Computed values

We ran DFT (PBEsol) on trigonal CuAl (P3m1) and found that its N(E) within ~0.2 eV of EF is 0.294 states/eV per atom, its mean magnitude of the group velocity on the Fermi surface is 7.689 10⁵ m/s, its unscreened plasma energy averaged over polarisation directions is 6.942 eV, its free-carrier plasma energy in the ab plane is 6.856 eV, its ħω_p,c is 7.112 eV and its direction-averaged resistivity scaling figure of merit (ρ0λ) is 10.00 10⁻¹⁶ Ω m².

When WC-type molybdenum monophosphide is calculated with PW91, the N(E) within ~0.2 eV of EF is 0.408 states/eV per atom and the mean magnitude of the group velocity on the Fermi surface is 5.971 10⁵ m/s.

When B2 YMg (Pm3̄m) (uniaxial strain ε = +1.6% along [110]) is calculated with DFT (PBEsol), the N(E) within ~0.2 eV of EF is 1.242 states/eV per atom, the mean magnitude of the group velocity on the Fermi surface is 2.873 10⁵ m/s, the unscreened plasma energy averaged over polarisation directions is 3.775 eV, the direction-averaged resistivity scaling figure of merit (ρ0λ) is 11.47 10⁻¹⁶ Ω m², the strain energy per atom is 1.310 meV/atom and the tension-positive uniaxial stress is 0.942 GPa.

We ran vdW-DF-C09 on MgAg2Cd (Fm-3m) (on the lattice of MgAg2Zn) and found that its N(E) within ~0.2 eV of EF is 0.243 states/eV per atom and its mean magnitude of the group velocity on the Fermi surface is 14.22 10⁵ m/s.

We ran DFT-LDA on face-centered cubic platinum (under biaxial strain of +1.5% in the (001) plane) and found that its N(E) within ~0.2 eV of EF is 1.792 states/eV per atom, its mean magnitude of the group velocity on the Fermi surface is 4.245 10⁵ m/s, its unscreened plasma energy averaged over polarisation directions is 8.840 eV, its free-carrier plasma energy in the ab plane is 8.822 eV, its ħω_p,c is 8.874 eV and its direction-averaged resistivity scaling figure of merit (ρ0λ) is 3.490 10⁻¹⁶ Ω m². Experiment gives unstrained Pt (Fm-3m) a plasma energy of 5.1 eV and a plasma energy of 6.6 eV (300 K, infrared Drude fit). Experiment gives unstrained Pt (fcc, Fm-3m) a plasma energy of 5.15 eV (optical).

We ran DFT (PBEsol) on D022 Pd₃Nb (I4/mmm) and found that its N(E) within ~0.2 eV of EF is 0.466 states/eV per atom, its mean magnitude of the group velocity on the Fermi surface is 4.596 10⁵ m/s, its modulus of rigidity (Hill average) is 95.76 GPa, its Hill Young's modulus EH is 252.2 GPa, its stiffness matrix element C11 is 309.1 GPa and its stiffness matrix element C12 is 201.5 GPa.

We ran r2SCAN meta-GGA on trigonal VNbCN (P3m1) and found that its N(E) within ~0.2 eV of EF is 0.629 states/eV per atom and its mean magnitude of the group velocity on the Fermi surface is 2.890 10⁵ m/s.

We ran DFT (PBE) on fluorite-type niobium dihydride (Fm3̄m) (uniaxial strain ε = -1.2% along [001]) and found that its N(E) within ~0.2 eV of EF is 0.324 states/eV per atom and its mean magnitude of the group velocity on the Fermi surface is 5.510 10⁵ m/s.

We ran DFT (PBEsol) on tetragonal Mo₂Ta (I4/mmm) and found that its N(E) within ~0.2 eV of EF is 0.429 states/eV per atom, its mean magnitude of the group velocity on the Fermi surface is 7.965 10⁵ m/s, its unscreened plasma energy averaged over polarisation directions is 7.180 eV, its free-carrier plasma energy in the ab plane is 7.391 eV, its ħω_p,c is 6.739 eV and its direction-averaged resistivity scaling figure of merit (ρ0λ) is 8.685 10⁻¹⁶ Ω m².

When tetragonal Pd₃Mg (I4/mmm) is calculated with DFT (PBEsol), the N(E) within ~0.2 eV of EF is 0.683 states/eV per atom, the mean magnitude of the group velocity on the Fermi surface is 2.816 10⁵ m/s, the unscreened plasma energy averaged over polarisation directions is 3.657 eV, the free-carrier plasma energy in the ab plane is 3.737 eV, the ħω_p,c is 3.492 eV and the direction-averaged resistivity scaling figure of merit (ρ0λ) is 16.94 10⁻¹⁶ Ω m².

We ran DFT (PBE) on NbWMo2 (Cmmm) and found that its N(E) within ~0.2 eV of EF is 0.459 states/eV per atom and its mean magnitude of the group velocity on the Fermi surface is 7.054 10⁵ m/s.

When cubic zinc monoselenide (Fm3̄m) is calculated with DFT-LDA (remark: doubtful), the N(E) within ~0.2 eV of EF is 0.237 states/eV per atom.

We ran r2SCAN meta-GGA on rhombohedral elemental antimony (under biaxial strain of +2% in the (0001) plane) (remark: doubtful: the k-mesh, or the interpolation on it, may be too coarse) and found that its N(E) within ~0.2 eV of EF is 0.066 states/eV per atom.

We ran DFT (PBEsol) on C15 Pt₂La (Fd3̄m) and found that its N(E) within ~0.2 eV of EF is 0.368 states/eV per atom, its unscreened plasma energy averaged over polarisation directions is 3.021 eV and its direction-averaged resistivity scaling figure of merit (ρ0λ) is 24.57 10⁻¹⁶ Ω m².

When rock-salt NbC (Fm-3m) (at 2.5 GPa) is calculated with r2SCAN meta-GGA, the N(E) within ~0.2 eV of EF is 0.350 states/eV per atom, the mean magnitude of the group velocity on the Fermi surface is 8.479 10⁵ m/s, the unscreened plasma energy averaged over polarisation directions is 7.708 eV and the direction-averaged resistivity scaling figure of merit (ρ0λ) is 7.119 10⁻¹⁶ Ω m².

We ran rev-vdW-DF2 on rock-salt YSe (Fm-3m) and found that its N(E) within ~0.2 eV of EF is 0.494 states/eV per atom and its mean magnitude of the group velocity on the Fermi surface is 8.533 10⁵ m/s.

When CsCl-type CuSc is calculated with r2SCAN meta-GGA, the N(E) within ~0.2 eV of EF is 0.630 states/eV per atom, the unscreened plasma energy averaged over polarisation directions is 5.534 eV and the direction-averaged resistivity scaling figure of merit (ρ0λ) is 9.401 10⁻¹⁶ Ω m².

When cubic AgW₃ (Pm3̄m) is calculated with DFT (PBE), the N(E) within ~0.2 eV of EF is 0.573 states/eV per atom and the mean magnitude of the group velocity on the Fermi surface is 6.106 10⁵ m/s.

We ran DFT (PBEsol) on fluorite-type PtAl2 (Fm-3m) (+2.4% biaxial strain in the (110) plane, other dimensions held) and found that its N(E) within ~0.2 eV of EF is 0.404 states/eV per atom, its mean magnitude of the group velocity on the Fermi surface is 9.726 10⁵ m/s, its unscreened plasma energy averaged over polarisation directions is 7.830 eV, its direction-averaged resistivity scaling figure of merit (ρ0λ) is 8.394 10⁻¹⁶ Ω m², its strain energy per atom is 17.86 meV/atom and its average in-plane stress (tensile positive) is 6.574 GPa.

We ran DFT (PBEsol) on hcp elemental magnesium (P6₃/mmc) (external pressure of 2 GPa) (remark: doubtful) and found that its N(E) within ~0.2 eV of EF is 0.359 states/eV per atom.

When LaIn3 (Pm-3m) is calculated with DFT-LDA, the N(E) within ~0.2 eV of EF is 0.501 states/eV per atom.

When CaCuO2 (P4/mmm) (at 20 GPa) is calculated with DFT (PBE), the N(E) within ~0.2 eV of EF is 0.167 states/eV per atom, the mean magnitude of the group velocity on the Fermi surface is 6.822 10⁵ m/s, the unscreened plasma energy averaged over polarisation directions is 4.508 eV, the free-carrier plasma energy in the ab plane is 5.489 eV, the ħω_p,c is 0.830 eV and the direction-averaged resistivity scaling figure of merit (ρ0λ) is 17.01 10⁻¹⁶ Ω m².

When face-centered cubic iridium is calculated with DFT (PBEsol), the N(E) within ~0.2 eV of EF is 0.895 states/eV per atom, the mean magnitude of the group velocity on the Fermi surface is 8.023 10⁵ m/s, the unscreened plasma energy averaged over polarisation directions is 10.74 eV and the direction-averaged resistivity scaling figure of merit (ρ0λ) is 3.671 10⁻¹⁶ Ω m². In the lab, Ir (Fm-3m) shows a product of resistivity and mean free path of 3.8 10⁻¹⁶ Ω m² (film, 295 K, by Fuchs' model, Fuchs-Sondheimer fit of resistivity against thickness).

When Be (P63/mmc) (at 2.5 GPa) is calculated with DFT (PBE), the N(E) within ~0.2 eV of EF is 0.049 states/eV per atom.

When SnAs (I4mm) is calculated with DFT-LDA, the N(E) within ~0.2 eV of EF is 0.255 states/eV per atom and the mean magnitude of the group velocity on the Fermi surface is 13.78 10⁵ m/s.

When Cu (Fm-3m) (+2.25% biaxial strain in the (001) plane) is calculated with RPBE, the N(E) within ~0.2 eV of EF is 0.301 states/eV per atom, the mean magnitude of the group velocity on the Fermi surface is 11.14 10⁵ m/s, the unscreened plasma energy averaged over polarisation directions is 8.902 eV, the free-carrier plasma energy in the ab plane is 8.925 eV, the ħω_p,c is 8.855 eV and the direction-averaged resistivity scaling figure of merit (ρ0λ) is 6.980 10⁻¹⁶ Ω m². Experimentally, unstrained Cu (Fm-3m) has a plasma energy of 9.3 eV (optical constants), a plasma energy of 9.3 eV (bulk, Drude parameter) and a plasma energy of 9.04 eV (unscreened Drude value).

We ran DFT (PBE) on rock-salt TaC (Fm-3m) and found that its N(E) within ~0.2 eV of EF is 0.311 states/eV per atom and its mean magnitude of the group velocity on the Fermi surface is 9.659 10⁵ m/s.

We ran PBE+D3(BJ) on tetragonal AlNaSi (P4/nmm) (under biaxial strain of -2% in the (001) plane) and found that its N(E) within ~0.2 eV of EF is 0.161 states/eV per atom, its strain energy per atom is 6.455 meV/atom and its average in-plane stress (tensile positive) is -2.555 GPa.

We ran DFT (PBE) on cubic MoTi (Pm3̄m) and found that its N(E) within ~0.2 eV of EF is 1.679 states/eV per atom, its mean magnitude of the group velocity on the Fermi surface is 4.285 10⁵ m/s, its unscreened plasma energy averaged over polarisation directions is 8.623 eV and its direction-averaged resistivity scaling figure of merit (ρ0λ) is 3.657 10⁻¹⁶ Ω m².

When hexagonal CuCaP (P6₃/mmc) is calculated with DFT (PBEsol) (remark: doubtful), the N(E) within ~0.2 eV of EF is 0.108 states/eV per atom.

When fluorite-type lutetium dihydride (Fm3̄m) (external pressure of 2 GPa) is calculated with DFT-LDA, the N(E) within ~0.2 eV of EF is 0.190 states/eV per atom, the mean magnitude of the group velocity on the Fermi surface is 7.150 10⁵ m/s, the unscreened plasma energy averaged over polarisation directions is 5.187 eV and the direction-averaged resistivity scaling figure of merit (ρ0λ) is 13.36 10⁻¹⁶ Ω m².

When D022 tantalum trialuminide (I4/mmm) is calculated with vdW-DF-C09, the N(E) within ~0.2 eV of EF is 0.147 states/eV per atom.